Calculated properties

HfS₈TiZr₂ (C2, monoclinic) was studied in r2SCAN meta-GGA, where its calculated minimum vertical band gap equals 0.997 eV.
SrCaCu4O4 (I-4m2) (+6.75% shear strain between [100] and [001]) was studied in HSE06 hybrid DFT (remark: doubtful: the cells may differ in a second way, such as a distortion that only some of them made, so their differences needn't come from the stated change), where its minimum first-shell distance around Ca equals 2.287 Å and its maximum first-shell bond length around calcium equals 2.308 Å.
Within r2SCAN meta-GGA, C₅OTi₆ (C2/m, monoclinic) is found to have a lattice parameter a of 5.298 Å, a b-axis length of 9.172 Å, a lattice parameter c of 5.295 Å, a mass per unit volume of 4.977 g/cm3, an average distance from each atom to its closest neighbor of 2.127 Å and an angle β between the conventional lattice vectors a and c of 109.6 degrees.
BaO₆Sc₂Sr₂ (I4/mmm, tetragonal) was studied in HSE06 hybrid DFT, where its me* equals 1.03 m₀.
Within r2SCAN+D3(BJ), germanium monosulfide (Imma, orthorhombic) is found to have an atomic volume of 26.0 Å³ per atom. As measured, GeS (Pnma) has a volume of 20.48 Å³/atom (diffraction).
Cs₂I₆KV (Fm-3m, cubic) was studied in DFT (PBEsol), where its atomic volume equals 43.2 Å³ per atom.
Within r2SCAN+SOC, AlOsRuZr (F-43m, cubic) is found to have a near-Fermi-level density of states (DOS, window half-width ≈ 0.2 eV) of 0.797 states/eV per atom.
CuHg₂ScSe₄ (Cm, monoclinic) was studied in r2SCAN meta-GGA, where its mean distance between the scandium site and the 4 closest atoms equals 2.605 Å.
Within r2SCAN meta-GGA, As₂BiY₃ (P-3m1, trigonal) (ordered, space group P3m1, 17% unlike pairs) is found to have a mass per unit volume of 6.462 g/cm3, an average distance from each atom to its closest neighbor of 2.965 Å, a lattice parameter a of 4.209 Å and a lattice parameter c of 20.95 Å.
NaVO2 (P2/c) was studied in r2SCAN meta-GGA, where its magnetic moment per atom equals 0.00 μB per atom.
AlN₄Sc₂Y (Cm, monoclinic) was studied in PET-OMat-S (machine-learned potential), where its heat of formation equals -1.61 eV atom⁻¹.
Ba₄BrPTe₂ (I4/mmm, tetragonal) was studied in r2SCAN meta-GGA, where its stiffness matrix element C13 equals 12.32 GPa, its stiffness matrix element C33 equals 52.61 GPa, its stiffness matrix element C44 equals 11.81 GPa, its Voigt-Reuss-Hill Poisson ratio ν_VRH equals 0.260, its polycrystalline longitudinal elastic wave velocity vl equals 3.361 km s⁻¹ and its polycrystalline transverse sound velocity equals 1.915 km s⁻¹.